First-principles data

When La2LuAlO6 in Cm, monoclinic is calculated with GGA-PBE, the cell volume per atom is 14.8 Å³/atom. In experiments on WP2 (Cmc21), the volume is 14.64 Å³/atom (diffraction). When β-tungsten diphosphide is calculated with PET-MAD-S 1.6 (machine-learned potential), the cell volume per atom is 14.8 Å³/atom. When NbWMo2S8 in P3m1, trigonal (+2.25% biaxial strain in (0001), no Poisson relaxation) is calculated with GFN1-xTB (tight binding), the calculated Eg is 0.00 eV. When ordered Ga0.5In0.5N in P4/nmm, tetragonal is calculated with PET-OMAD-S (machine-learned potential), the shear modulus (VRH average) is 86.73 GPa, the Young's modulus (Voigt–Reuss–Hill average) is 224.0 GPa, the elastic tensor component C11 is 363.1 GPa, the elastic tensor component C12 is 54.30 GPa, the elastic tensor component C13 is 125.8 GPa and the elastic tensor component C33 is 274.4 GPa.